Simulation summary

PBE predicts that HoNiGa4 (No. 63) has a ΔHf of -0.53 eV atom⁻¹.
r²SCAN gives CdZnSSe (No. 156) a conduction-band effective mass of 0.14 m_0.
HSE06@PBE predicts that cubic potassium metaniobate (-1% biaxial strain in the (001) plane) has a theoretical smallest valence-to-conduction band gap at the same k-point of 4.081 eV.
MACE-MPA-0 (machine-learned potential) gives β-MnO2 (P42/mnm) (+2.4% biaxial strain in the (001) plane, other dimensions held) an elastic strain energy of 9.881 meV/atom and an average in-plane stress (tensile positive) of 6.225 GPa.
PBEsol gives TiSiC2 (No. 156) (+1.5% biaxial strain in the (0001) plane) a lowest q = 0 optical phonon frequency ν_opt (minus sign if imaginary) of 209.9 cm-1.
PBEsol predicts that a 2D sheet of indium(II) telluride (InTe) has an average in-plane Young's modulus of the sheet of 43.49 N/m.
r²SCAN gives In2Ga3AlN6 (No. 156) a lattice parameter along the a axis of 3.283 Å, a unit-cell parameter c of 16.15 Å, a ρ of 6.054 g cm⁻³ and a ⟨dNN⟩ of 1.959 Å.
PBE predicts that Rb3Na2Br5 (No. 139) (+4.5% biaxial strain in the (001) plane, other dimensions held) has a ⟨dNN⟩ of 3.216 Å, a shortest bond length from Rb to its first coordination sphere of 3.299 Å and a distance from Rb to its farthest first-shell neighbor of 3.612 Å.
MACE-MPA-0+D3(BJ) (machine-learned potential) predicts that WMoS2Te2 (No. 187) (remark: without LO-TO splitting) has a highest Γ-point phonon frequency of 404 cm-1.
PW91 gives B20 ruthenium monosilicide a G_VRH of 103.2 GPa, a modulus of elasticity (Hill average) of 265.2 GPa, an elastic stiffness coefficient c11 of 296.0 GPa, an elastic stiffness coefficient c12 of 159.1 GPa and an elastic stiffness coefficient c44 of 136.0 GPa.
WC gives Ga2O2Se (No. 139) a N(E) within ~0.2 eV of EF of 0.188 states/eV per atom.
PBEsol gives GeSi2O6 (C222) (+3% biaxial strain in the (001) plane, other dimensions held) (remark: doubtful) a directional harmonic mean hole mass ⟨1/mh*⟩⁻¹ of 2.946 m_0.
SevenNet-l3i5 (machine-learned potential) gives NiRu (No. 123) a volume of 12.3 Å³ per atom.
PET-OMat-S (machine-learned potential) predicts that cubic ceric oxide has a volume of 13.6 Å³ per atom. Experiment gives it a volume of 13.19 Å³/atom (295 K, diffraction).
PBE gives HfRu2IrO8 (C2/m) (+1.2% uniaxial strain along [100]) a N(E) within ~0.4 eV of EF of 0.652 states/eV per atom, an elastic strain energy of 0.535 meV/atom and a uniaxial tensile stress (negative in compression) of 1.351 GPa.
GFN1-xTB (tight binding) gives copper (Cu) (+1.6% uniaxial strain along [110]) a volume of 14.0 Å³ per atom. Experiment gives unstrained Cu (Fm-3m) a volume of 11.49 Å³/atom (180 K, diffraction).
PBEsol predicts that a 2D sheet of Mg2Cd2I5Cl3 (+2% biaxial strain in its plane) has an ionisation energy of 6.25 eV.
PBEsol predicts that HgMgSe2 (No. 156) has a lowest q = 0 optical phonon frequency ν_opt (minus sign if imaginary) of 31.61 cm-1.
PBE gives common salt (NaCl) a volume of 23.3 Å³ per atom. Experiment gives it a volume of 22.19 Å³/atom (diffraction).
r²SCAN predicts that Ti7C3N4 (No. 107) (+3% biaxial strain in the (001) plane) has a theoretical band gap of 0.00 eV.
HSE06@PBE gives BiIn3O6 (No. 146) (+2% biaxial strain in the (11-20) plane) a theoretical band gap of 2.75 eV.
GFN1-xTB (tight binding) gives zinc-blende beryllium selenide (No. 216) (+3% shear strain between [110] and [001]) an elastic strain energy of 4.199 meV/atom and a shear stress component of 2.631 GPa.
GW (G0W0@PBE) predicts that In4SeS3 (No. 156) has a theoretical band gap of 1.35 eV.
r²SCAN predicts that NaYAsBr (No. 123) (-3% biaxial strain in the (001) plane) has an elastic strain energy of 25.33 meV/atom and an average in-plane stress (tensile positive) of -5.596 GPa.
PBE gives Cs4BiTaF12 (No. 164) a theoretical band gap of 2.80 eV.
PET-OMat-S (machine-learned potential) gives γ-iron(II) orthosilicate a volume of 10.3 Å³ per atom. In experiments on it, the volume is 9.98 Å³/atom (293 K, diffraction).
MACE-MPA-0 (machine-learned potential) gives wurtzite magnesium monosulfide (No. 186) a G_VRH of 19.25 GPa, a modulus of elasticity (Hill average) of 51.69 GPa, an elastic stiffness coefficient c11 of 81.80 GPa, an elastic stiffness coefficient c12 of 46.29 GPa, an elastic stiffness coefficient c13 of 40.11 GPa and an elastic stiffness coefficient c33 of 76.49 GPa.
HSE06 gives cesium titanium(IV) chloride (Cs2TiCl6) (No. 225) a theoretical band gap of 3.61 eV. Experimentally, Cs2TiCl6 (Fm-3m) has an optical gap of 2.54 eV (film, optical absorption onset).
PBEsol predicts that Ga5As4Sb (No. 8) has a volume of 23.8 Å³ per atom.
rSCAN predicts that HfSiC2 (No. 156) (remark: doubtful: it includes the strain energy of another functional's geometry) has a ΔHf of -0.19 eV atom⁻¹.
optB88-vdW gives 2H-tungsten(IV) selenide (+2% uniaxial strain along [1-100]) a directional harmonic mean hole mass ⟨1/mh*⟩⁻¹ of 0.753 m_0. In the lab, WSe2 (monolayer, P63/mmc) shows a hole mass of 0.45 m_e (monolayer, temperature dependence of Shubnikov-de Haas oscillation amplitude).
r²SCAN gives HfZr2TiN4 (No. 25) a ΔHf of -1.96 eV atom⁻¹.